{"formula": "Ga₆PSb₅", "sg": "P3m1", "xc": "PBEsol", "volume [Å³/atom]": 27.1}
{"formula": "BaSi₂ (barium silicide)", "sg": "P4₃32", "case": "-1.2% biaxial strain in the (001) plane", "xc": "PBEsol+D3(BJ)-ATM+SOC", "volume [Å³/atom]": 23.5, "measured": "unstrained BaSi2 (P-3m1): volume 25.20 Å³/atom (diffraction)"}